r2SCAN+rVV10 gives Ni4TeS3 (Pm) (-0.75% uniaxial strain along [100]) a wavenumber of the lowest-lying optical phonon at the Brillouin zone centre (negative if imaginary) of 72.40 cm^-1. mBEEF gives Nb3Au2 (I4/mmm) ((001) in-plane biaxial strain of -2.4%) a mean atomic volume of 16.8 Å3/atom. In experiments on unstrained Nb3Au2 (I4/mmm), the volume is 17.34 Å³/atom (diffraction).